Computed values

At the SevenNet-l3i5 (machine-learned potential) level, Ti3CoSi8 (space group Pm-3m) shows an E_f of -0.15 eV per atom.
According to MACE-MPA-0 (machine-learned potential), Li4Au2PbSn (space group R3m) has a Hill-averaged shear modulus G_H of 19.50 GPa, a Hill-averaged Young's modulus of 51.91 GPa, an elastic modulus C11 of 95.07 GPa, an elastic modulus C12 of 35.78 GPa, an elastic modulus C13 of 26.58 GPa and an elastic modulus C33 of 92.94 GPa.
At the r2SCAN meta-GGA level, a nanosheet of VMoO5 (in-plane uniaxial ε = +2%, ⊥ shortest lattice translation, other dimensions kept constant) shows an E_vac − E_VBM of 6.10 eV.
According to B3LYP, NH4CdCl3-type RbPbI3 has a calculated lowest direct bandgap of 3.572 eV.
According to PBEsol+D3(BJ), 4H-SiC (space group P63mc) has a mean atomic volume of 10.2 Å³ per atom. When SiC (R3m) is measured, the volume is 10.33 Å³/atom (diffraction).
At the PET-OMat-S (machine-learned potential) level, Al6PAs5 (space group Pm) shows a bulk modulus B of 70 GPa.
According to GGA-PBE, YCu4Al8 (space group I4/mmm) (biaxially strained by +1% in the (100) plane) (remark: doubtful) has a perpendicular strain ε_⊥ along the (100) normal of -0.696 %.
At the GGA-PBE level, K3SbTe4 (space group R3c) (ε_[11-20] = -0.8%, uniaxial) shows a mean atomic volume of 40.6 Å³ per atom.